{"compound": "K₂S", "space_group": "Fm-3m", "system": "on the r2SCAN+rVV10 structure", "method": "QSGW with the vertex", "calculated band-gap energy [eV]": 4.64}
{"compound": "HoPO4", "space_group": "I41/amd", "observed": "Young's modulus = 170 GPa (polycrystal, 98% dense), Poisson's ratio = 0.299 (polycrystal, 98% dense)", "method": "DFT (r2SCAN)", "modulus of elasticity in shear (isotropic) [GPa]": 70.5, "polycrystalline Young's modulus E [GPa]": 184, "Poisson's ratio (polycrystalline average)": 0.307, "elastic stiffness coefficient c11 [GPa]": 299, "elastic stiffness coefficient c12 [GPa]": 32.7, "elastic stiffness coefficient c13 [GPa]": 104}
{"compound": "perovskite KCoF₃", "space_group": "Pm-3m", "system": "on the r2SCAN+U structure", "method": "G0W0@r2SCAN", "remark": "by VASP", "calculated band-gap energy [eV]": 5.83}
{"compound": "cubic ZrN", "observed": "C44 = 138 GPa (rock salt)", "method": "PBE0", "elastic stiffness coefficient c33 [GPa]": 587, "elastic stiffness coefficient c44 [GPa]": 130, "elastic stiffness coefficient c66 [GPa]": 130}
{"compound": "NaMgF₃", "space_group": "Pnma", "observed": "a = 5.487, b = 7.666, c = 5.361 Å (diffraction, on the paper's own axes)", "method": "rVV10", "lattice constant a [Å]": 5.533, "b-axis lattice constant [Å]": 7.700, "cell parameter along the c axis [Å]": 5.372}
{"compound": "K₄Nb₂S₁₁", "space_group": "Pca2₁", "method": "DFT (r2SCAN)", "binding energy per atom relative to free atoms [eV atom⁻¹]": 3.93}
{"compound": "PbCrO4", "space_group": "P21/c", "observed": "band gap = 2.3 eV", "method": "B3LYP", "calculated minimum direct band gap [eV]": 3.65}
{"compound": "CdCl2-type NiI₂", "space_group": "R-3m", "observed": "a = 3.892 Å (CdCl2 type)", "method": "revPBE", "remark": "it relaxed far from the starting structure", "lattice constant a [Å]": 4.017, "cell parameter along the c axis [Å]": 28.207}